We ran PET-OMat-S (machine-learned potential) on monoclinic Hg2Mg7Se2Te8Zn (Cm) and found that its heat of formation is -0.7 eV/atom.
We ran HSE06 on rhombohedral HgIn4P4S (R3m) and found that its heat of formation is -0.3 eV/atom.
We ran AM05 on trigonal As2NaPb2Rb (P3m1) (remark: doubtful: it includes the strain energy of another functional's geometry) and found that its heat of formation is -0.3 eV/atom.
We ran LDA on monoclinic S3SeSi4 (C2) (remark: doubtful: it relaxed to a cell whose proportions differ from the given one's by over 8%) and found that its heat of formation is -0.4 eV/atom.
When Sr2SnS3 (C2/c) is calculated with HSE06 (remark: doubtful: it includes the strain energy of another functional's geometry), the heat of formation is -1.7 eV/atom.
We ran r2SCAN on rhombohedral HfPd3 (R-3m) and found that its heat of formation is -0.9 eV/atom. In experiments on HfPd3 (P63/mmc), the formation enthalpy is -354 kJ/mol (powder, direct synthesis calorimetry).
When orthorhombic BrCl3Cs2F2Ge (Fmm2) is calculated with r2SCAN, the heat of formation is -2.0 eV/atom.
When rhombohedral Pb4SeSnTe4 (R-3m) is calculated with optB88-vdW (remark: doubtful: it includes the strain energy of another functional's geometry), the heat of formation is -0.4 eV/atom.
When hexagonal Al5Ga (P-6m2) is calculated with optB88-vdW (remark: doubtful: it includes the strain energy of another functional's geometry), the heat of formation is 0.1 eV/atom.
When CaMgAg2Au3 (C2) is calculated with LDA (remark: doubtful: it includes the strain energy of another functional's geometry), the heat of formation is -0.4 eV/atom.
When Pt6Ag2Zn (Fmmm) is calculated with r2SCAN, the heat of formation is -0.1 eV/atom.
When hexagonal Cr6Ge5NbSn (P-6m2) is calculated with TM (remark: doubtful: it includes the strain energy of another functional's geometry), the heat of formation is -0.1 eV/atom.
We ran r²SCAN+D3(BJ)-ATM+SOC on tetragonal GaKPo2 (I4/mcm) (remark: doubtful: it includes the strain energy of another functional's geometry) and found that its heat of formation is -0.6 eV/atom.
When cubic AtBa2NaO6 (Fm-3m) is calculated with HSE06, the heat of formation is -1.8 eV/atom.
When monoclinic CaRb2S3SeZn2 (Cm) is calculated with r2SCAN, the heat of formation is -1.5 eV/atom.
We ran PBEsol on CdHgSe2 (Cm) and found that its heat of formation is -0.4 eV/atom.